NiPt2Y3 in #11, scandium-for-yttrium substitution (next to 1 Ni and 6 Pt), on 1 of 12 sublattice sites / r²SCAN+SOC / density of states within about 0.4 eV of the Fermi level: 0.619 states/eV per atom
PtRh8, (110)-oriented film, film thickness ~11 Å, {100}-oriented with respect to the parent cubic axes, Co in place of the outermost Rh / EV93 / work function: 3.76 eV
NiPrO2 in #123 / PBEsol / volume: 11.8 Å³ per atom
AgGaS2 in Pna21, (010) surface, 7.9 Å film / HSE06 / calculated smallest direct gap: 2.865 eV; vs expt.: AgGaS2 (Pna21): band gap 2.7 eV (nanostructure, 295 K, optical absorption)